Computed values

With PET-OMat-S (machine-learned potential), we obtain for trigonal Al₃As₂Sb [No. 156] a lowest zone-center optical phonon frequency (negative if imaginary) of 51.52 cm-1.
With DFT-PBEsol, we obtain for Fe5Co4Mn [P4/mmm] a mean atomic volume of 10.9 Å^3/atom.
Calculations on rhombohedral ordered Ge₁.₅Si₁.₅N₄ [No. 146] with RPBE yield an average electron effective mass of 0.36 m₀.
Calculations on orthorhombic Fe₄Co₃Ni [No. 65] (biaxially strained by -1% in the (001) plane) with DFT (LDA) yield a net magnetic moment μ of 2.00 μB/atom.
Calculations on tetragonal RuCoPtAl₃ [No. 99] with DFT-r2SCAN yield a density of states within about 0.2 eV of the Fermi energy of 0.291 states/eV per atom, a spin polarization near EF of 4.22 % and a max. atomic spin moment ms of 0.711 Bohr magnetons.
With PET-OMAD-S (machine-learned potential), we obtain for hexagonal La₂O₃ [No. 164] (under 9 GPa) (remark: doubtful: it relaxed to a cell whose proportions differ from the given one's by over 8%) a mean atomic volume of 14.6 Å^3/atom. Experiment gives La2O3 (Ia-3) at ambient pressure a volume of 18.62 Å³/atom (diffraction).
With DFT-PBE, we obtain for rutile-type CaBr₂ (ε_[110] = -2%, uniaxial) an average electron effective mass of 0.62 m₀.
Calculations on a freestanding sheet of ordered SnS₁.₅Se₀.₅ (uniaxial Δa/a0 = +1.5%, with a the shortest lattice vector) with DFT-PBEsol yield a strain energy Es of 1.709 meV/atom and an in-plane uniaxial stress (+ tensile, − compressive) of 0.948 N/m.
Calculations on trigonal In₅GaN₆ [No. 156] with DFT-PBEsol yield a mean atomic volume of 14.8 Å^3/atom.
With WC, we obtain for orthorhombic NaZnHBr₂ [No. 47] a computed band gap Eg of 1.51 eV.
With DFT-r2SCAN, we obtain for trigonal ordered W₀.₅Mo₀.₅Al₅ [No. 149] (ε_[11̄00] = +0.75%, uniaxial) an avg. transverse strain εT of -0.135 %.
Calculations on α-Ta with DFT-PBE yield a mean atomic volume of 18.2 Å^3/atom. As measured, Ta (Im-3m) has a volume of 18.06 Å³/atom (diffraction).